DFT results

ScAlAs2 (space group P3m1, trigonal) by DFT-PBEsol → ΔHf -0.57 eV per atom
C (space group Fd-3m, cubic), -0.8% [001] uniaxial strain by PBE0 → calculated smallest valence-to-conduction band gap at the same k-point 7.601 eV [experiment: unstrained C (diamond, Fd-3m): smallest direct gap = 7.3 eV]
cubic Na3SbSe4 (space group I-43m, cubic), +1% (001) biaxial strain by rSCAN → calculated electronic band gap 1.39 eV
Re3Os (space group Pm-3n, cubic) by DFT-r2SCAN → wavenumber of the lowest-lying optical phonon at the Brillouin zone centre (negative if imaginary) 61.21 cm^-1
hcp Ag, +1% biaxial (0001) strain at constant perpendicular cell length by PET-MAD-S 1.6 (machine-learned potential) → energy difference ΔE with respect to the unstrained lattice 2.060 meV per atom, mean in-plane stress σ∥ (positive = tensile) 1.828 GPa
Nb2W2C3 (space group I4/mmm, tetragonal) by optB88-vdW → volume per atom 12.1 Å³/atom
Ti2TaRu3 (space group P4/mmm, tetragonal) by DFT-r2SCAN → ΔHf -0.70 eV per atom
HfSiC2 (space group P-4m2, tetragonal), -3% [100] uniaxial strain by DFT-PBEsol → energy difference ΔE with respect to the unstrained lattice 10.42 meV per atom, uniaxial stress σ (positive in tension) -8.914 GPa
Al2AsP (space group P-4m2, tetragonal) by PBEsol0 → calculated electronic band gap 2.46 eV
face-centered cubic Ir, under an applied pressure of 4 GPa by DFT-PBEsol → average DOS within approximately ±0.2 eV of the Fermi level 0.903 states/eV per atom, mean Fermi speed 7.954 10⁵ m/s, polycrystalline shear modulus in the Voigt-Reuss-Hill approximation 252.4 GPa, polycrystalline Young's modulus (Hill) 628.2 GPa, elastic tensor component C11 676.3 GPa, elastic tensor component C12 276.4 GPa [experiment: Ir (Fm-3m) at ambient pressure: shear modulus = 217 GPa, Young's modulus = 510 GPa, C11 = 599.47 GPa (single crystal, 298 K), C12 = 242 GPa (single crystal, 300 K)]
HfTiN (space group Pmn2_1, orthorhombic) by PET-OMat-S (machine-learned potential) → polycrystalline shear modulus in the Voigt-Reuss-Hill approximation 106.6 GPa, polycrystalline Young's modulus (Hill) 269.0 GPa, polycrystalline Poisson's ratio ν (Hill average) 0.262, vL (polycrystal) 5.898 km/s, transverse elastic wave velocity in the polycrystal 3.351 km/s, Debye temperature from elastic constants 460.0 K
LuRh3B (space group Pm-3m, cubic) by PET-OMAD-S (machine-learned potential) → polycrystalline shear modulus in the Voigt-Reuss-Hill approximation 73.19 GPa, polycrystalline Young's modulus (Hill) 194.3 GPa, elastic tensor component C11 328.5 GPa, elastic tensor component C12 116.8 GPa, elastic tensor component C44 56.96 GPa, polycrystalline Poisson's ratio ν (Hill average) 0.327